Simulation summary

According to PET-MAD-S 1.6 (machine-learned potential), TiAu₄ (I4/m) has a volume of 17 Å³/atom.
At the PBEsol level, Pb2Hf7O16 (R-3) shows a volume of 12 Å³/atom.
At the PBEsol level, PrMo₂Si₂C (P4/mmm) (-1.5% biaxial strain parallel to (001)) shows a volume of 16 Å³/atom. In the lab, unstrained PrMo2Si2C (P4/mmm) shows a volume of 16.01 Å³/atom (295 K, diffraction).
At the r2SCAN+D3(BJ) level, CuAl₂GeO₆ (P3̄m1) shows a volume of 10 Å³/atom.
At the rev-vdW-DF2 level, Sn3Br4I2 (P-3m1) (+1% biaxial strain in the (0001) plane) shows a volume of 37 Å³/atom.
According to PET-OMAD-S (machine-learned potential), Sr₄Pd₈Bi₃Sb (Fmm2) (-1.5% biaxial strain parallel to (010)) has a volume of 23 Å³/atom.
At the GFN1-xTB (tight binding) level, Ga4Al3As7 (P1) shows a volume of 23 Å³/atom.
According to WC, H₈N₂ClF (F4̄3m) has a volume of 8 Å³/atom.